Computed values

[r2SCAN] ThAl2 in P6/mmm: formation energy = -0.50 eV atom⁻¹ [experiment: formation enthalpy -140 kJ/mol (298 K, direct synthesis calorimetry)]
[r2SCAN] Sc3Pd in Pnma: formation energy = -0.46 eV atom⁻¹
[r2SCAN] LiNbB2O6 in P2_1: formation energy = -2.64 eV atom⁻¹
[r2SCAN+rVV10] RaSrSbH in P4/nmm: formation energy = -1.04 eV atom⁻¹